Computed values

With r2SCAN+rVV10, we obtain for Ba₂C₂NiTe [P2/c, No. 13] a bulk modulus B of 48 GPa.

Calculations on AsAuBa₂ [R3̄m, No. 166] (non-spin-polarized) with r2SCAN+rVV10 yield a bulk modulus B of 29 GPa.

Calculations on Be4AlBN2 [R-3m] with DFT-PBE yield a bulk modulus B of 178 GPa.

With DFT-r2SCAN, we obtain for GdHfRe₄ [P6₃mc, No. 186] a bulk modulus B of 240 GPa.

With DFT-PBE, we obtain for In₃Mg [I4/mmm, No. 139] a bulk modulus B of 37 GPa.

With DFT-r2SCAN, we obtain for CdRhTi₄ [P4/mmm, No. 123] a bulk modulus B of 131 GPa.

Calculations on PtF₃ (platinum trifluoride) [R3̄, No. 148] with DFT-r2SCAN yield a bulk modulus B of 43 GPa.

With DFT-r2SCAN, we obtain for BaO₅SrW [P2₁/m, No. 11] a bulk modulus B of 47 GPa.

With DFT-r2SCAN, we obtain for CsGdTe₄ [P4/nbm, No. 125] a bulk modulus B of 28 GPa.

Calculations on RbNbO₃ (rubidium niobate) [R3m, No. 160] with r2SCAN+rVV10 yield a bulk modulus B of 109 GPa.

With DFT-PBE, we obtain for Er₄InMg₃ [Im3̄m, No. 229] (non-spin-polarized) a bulk modulus B of 49 GPa.

With DFT-r2SCAN, we obtain for HfLiNS [R3̄m, No. 166] a bulk modulus B of 108 GPa.

With r2SCAN+rVV10, we obtain for Rb2TiN2 [Ibam] a bulk modulus B of 46 GPa.

With DFT-r2SCAN, we obtain for AsB₂Hf₃Ir₃ [P6̄, No. 174] a bulk modulus B of 234 GPa.

Calculations on CoGa₃Ni₂Y₃ [P6̄2m, No. 189] (non-spin-polarized) with DFT-r2SCAN yield a bulk modulus B of 103 GPa.

With DFT-r2SCAN, we obtain for O₈W₃Zn₂ [R3m, No. 160] a bulk modulus B of 160 GPa.

Calculations on CNb₂Pb₂ [P3̄m1, No. 164] with DFT-r2SCAN yield a bulk modulus B of 55 GPa.

With r2SCAN+rVV10, we obtain for CaV₂O₆ (calcium metavanadate) [C2/m, No. 12] a bulk modulus B of 37 GPa. As measured, it has a bulk modulus of 49.1 GPa (powder, high-pressure synchrotron X-ray diffraction).

With r2SCAN+rVV10, we obtain for BiCsInSb [C2/m, No. 12] a bulk modulus B of 17 GPa.

With DFT-r2SCAN, we obtain for LuPdSn [F4̄3m, No. 216] a bulk modulus B of 97 GPa.

With DFT-r2SCAN, we obtain for B₂Be₇Se₁₀ [C2, No. 5] a bulk modulus B of 78 GPa.

With DFT-r2SCAN, we obtain for LaF₃ (lanthanum fluoride) [Pnma, No. 62] a bulk modulus B of 99 GPa. In the lab, LaF3 (tysonite, P-3c1) shows a bulk modulus of 104.9 GPa.

With DFT-r2SCAN, we obtain for As₂La₅Sb₂Te [P6₃/mmc, No. 194] a bulk modulus B of 61 GPa.

Calculations on Bi₂ClNdO₄ [P4/mmm, No. 123] with r2SCAN+rVV10 yield a bulk modulus B of 79 GPa.